Simulation summary

crystal  symmetry  case  method  remark  result  experiment
Cs2Ba2AsSb  P4mm  -  LDA  -  enthalpy of formation -0.78 eV per atom  -
Ni12AlSi3  P4/mmm  -  SevenNet-0 (machine-learned potential)  -  mean atomic volume 10.8 Å³ per atom  -
Lu3PdNi2  P4/mmm  under biaxial strain of -1% in the (100) plane  MS0  -  N(E) within ~0.2 eV of EF 0.583 states/eV per atom  -
Ta2Cr  I4/mmm  uniaxially strained by +1% along [110]  r²SCAN  -  unit-cell parameter a 3.126 Å; length of lattice vector c 9.725 Å; calculated density 14.47 g/cm^3; mean NN distance 2.655 Å; shortest Ta–neighbor distance in the first coordination shell 2.655 Å; longest Ta bond length in the first coordination shell 3.362 Å  -
TlGaSSe  P63mc  uniaxially strained by +3.6% along [11-20]  HSE06+D3  -  unit-cell parameter a 3.828 Å; length of lattice vector c 16.40 Å; calculated density 6.009 g/cm^3; mean NN distance 2.509 Å; shortest Ga–neighbor distance in the first coordination shell 2.381 Å; longest Ga bond length in the first coordination shell 2.621 Å  -
LiNO3  R-3c  -  SevenNet-0+D3(BJ) (machine-learned potential)  -  mean atomic volume 9.6 Å³ per atom  -
Sc5Sb  Cmmm  P = 0.5 GPa  PET-MAD-S 1.6 (machine-learned potential)  -  mean atomic volume 23.2 Å³ per atom  -
PbFCl-type LaSF  -  under biaxial strain of +0.5% in the (001) plane  LDA  -  mean atomic volume 18.2 Å³ per atom  unstrained LaSF (P4/nmm): volume = 18.96 Å³/atom (diffraction)
AuSi4As2  C2/m  using the AuSi4P2 cell parameters  HSE03+SOC  -  calculated E_gap 0.00 eV  -
C4H8N2O3  P21  P = 3 GPa  r²SCAN+D4  -  mean atomic volume 7.1 Å³ per atom  C4H8N2O3 (P21) at ambient pressure: volume = 8.03 Å³/atom (90 K, diffraction)
Ba2IrO6  Fm-3m  +1.5% biaxial strain in the (110) plane  HISS  doubtful: the cells may be in different spin or electronic states, so their differences needn't come from the stated change  N(E) within ~0.2 eV of EF 0.388 states/eV per atom; E(ε) − E(0) -6.007 meV atom⁻¹; mean biaxial stress (tension positive) 0.992 GPa  -
La2Zn2Cu  C2/m  -  HISS  -  calculated E_gap 0.00 eV  -
FeAuSb4  P2/m  under biaxial strain of +3% in the (001) plane  r²SCAN  -  calculated E_gap 0.00 eV  -
Hf4NbCrN6  Amm2  -  PET-OMat-S (machine-learned potential)  -  mean atomic volume 11.3 Å³ per atom  -
Nb2Re2S5Te3  P3m1  -  LDA  -  N(E) within ~0.4 eV of EF 0.742 states/eV per atom  -
Li3AsSSe3  Amm2  Cm ordered phase, 42% dissimilar pairs  GGA-PBEsol  -  total energy with respect to the Cm configuration with 50% unlike-atom pairs 143.1 meV atom⁻¹  -
V3Fe4Ga  Pmmm  -  GGA-PBEsol  -  N(E) within ~0.2 eV of EF 0.966 states/eV per atom; spin polarisation of the electronic states near the Fermi level 51.53 %; largest single-site spin moment (m_max) 1.089 μB; spin-orbit-induced magnetic anisotropy energy (positive for an easy axis) -0.005 meV atom⁻¹; Ku -0.065 MJ/m³; orbital contribution to the magnetic moment of the most magnetic element 0.006 μB  -
Ta2Nb2CN3  Cm  uniaxially strained by -3% along [100]  HSEsol  -  N(E) within ~0.2 eV of EF 0.250 states/eV per atom  -
hexagonal Cr2N  -  uniaxially strained by -1.6% along [0001]  optB86b-vdW  -  calculated E_gap 0.00 eV  unstrained Cr2N (P-31m): band gap = 0 eV (metallic, no gap)
alpha-TiPt  -  uniaxially strained by +4.5% along [010]  GGA-PBEsol  -  mean atomic volume 15.4 Å³ per atom  unstrained TiPt (Pm-3m): volume = 16.26 Å³/atom (diffraction)
MgPt2Ni  P4/mmm  spins ferromagnetic  r²SCAN  -  calculated E_gap 0.00 eV  -
C2H6O6  P21/c  P = 1.5 GPa  r²SCAN+D3(BJ)  -  calculated E_gap 4.13 eV  -
TlVF6  R-3  -  GGA-PBEsol  -  minimum optical phonon frequency ω_min at the Γ point (imaginary modes negative) 46.92 cm-1  -
Sc3FeO6  Cmc21  ferromagnetic configuration  r²SCAN  -  enthalpy of formation -3.27 eV per atom  -